DFT results

DFT-PBE gives perovskite YCrO3 ((100) biaxial strain, ε = +2%) (remark: not the ground state) a cell volume per atom of 11.4 Å^3/atom. DFT-PBEsol gives CaTiAsCl in Pmm2 a ΔE_f of -1.00 eV/atom. AM05 gives HgMnS2 in P3m1 (remark: not the ground state) a net magnetic moment μ of 1.25 Bohr magnetons per atom. revTPSS gives SiSn in P63mc (remark: doubtful: it includes the strain energy of another functional's geometry) a ΔE relative to P-3m1 of -74.72 meV atom⁻¹. rev-vdW-DF2 gives a sheet of Pt3SSe2Te3 (remark: doubtful) a density of states within about 0.2 eV of the Fermi energy of 0.258 states/eV per atom. DFT-PBEsol gives KZn2Al2 in I4/mmm, tetragonal a density of states within about 0.2 eV of the Fermi energy of 0.459 states/eV per atom. DFT-PBEsol gives FeCo2Pd in Pmm2, orthorhombic a cell volume per atom of 11.8 Å^3/atom. GFN1-xTB (tight binding) predicts that Ge has a cell volume per atom of 24.4 Å^3/atom. Experiment gives Ge (Fd-3m) a volume of 22.63 Å³/atom (298 K, diffraction).